orthorhombic IrZnSbS2 in Pca21
functional: hybrid DFT (HSE06)
computed smallest direct band-gap energy Eg,dir: 2.49 eV

tetragonal Ru4Nb4MgLi2Ge4 in P-42m
functional: hybrid DFT (HSE06)
computed smallest direct band-gap energy Eg,dir: 1.78 eV
mass density: 8.22 g cm⁻³
energy above the lowest-energy combination of other phases: 26 meV atom⁻¹

Ge4SbTe4 in P3m1
functional: hybrid DFT (HSE06)
computed smallest direct band-gap energy Eg,dir: 0.55 eV

Mg2SnTa2O9 in C2/c
functional: hybrid DFT (HSE06)
computed smallest direct band-gap energy Eg,dir: 4.23 eV
bandgap calculated with spin–orbit coupling (SOC): 4.07 eV
mass density: 6.95 g cm⁻³
energy above the lowest-energy combination of other phases: 78 meV atom⁻¹

CuMgAuSiTe4 in I-4
functional: HSE06+D3
computed smallest direct band-gap energy Eg,dir: 1.49 eV
mass density: 6.18 g cm⁻³
energy above the lowest-energy combination of other phases: 53 meV atom⁻¹

tetragonal SF7B in I-42m
functional: HSE06+D3
computed smallest direct band-gap energy Eg,dir: 7.94 eV
mass density: 1.54 g cm⁻³
energy above the lowest-energy combination of other phases: 13 meV atom⁻¹

orthorhombic Cs2Cu2SnSe4 (cesium copper tin selenide) in Ibam
functional: hybrid DFT (HSE06)
computed smallest direct band-gap energy Eg,dir: 1.88 eV
mass density: 5.16 g cm⁻³
energy above the lowest-energy combination of other phases: 11 meV atom⁻¹

Cs2Rb3KTa2O8 in R3
functional: PBE0
computed smallest direct band-gap energy Eg,dir: 5.66 eV

trigonal Cd2HgSeS2 in P3m1
functional: hybrid DFT (HSE06)
computed smallest direct band-gap energy Eg,dir: 0.92 eV

tetragonal ordered Cd0.5Zn0.5Se in I-42d
functional: hybrid DFT (HSE06)
computed smallest direct band-gap energy Eg,dir: 1.91 eV
bandgap calculated with spin–orbit coupling (SOC): 1.78 eV
experiment: Cd0.5Zn0.5Se (alloy, F-43m): band gap = 2.1 eV (experimental value quoted from Adachi's 2009 compilation)

ilmenite-type LiAsO3 in R-3
functional: hybrid DFT (HSE06)
computed smallest direct band-gap energy Eg,dir: 6.23 eV
mass density: 4.53 g cm⁻³
energy above the lowest-energy combination of other phases: -23 meV atom⁻¹
experiment: LiAsO3 (C2/c): density = 3.66 g/cm³ (single crystal, pycnometry)

tetragonal ZrPbTl3Se4I in P41
functional: hybrid DFT (HSE06)
computed smallest direct band-gap energy Eg,dir: 1.91 eV
bandgap calculated with spin–orbit coupling (SOC): 1.42 eV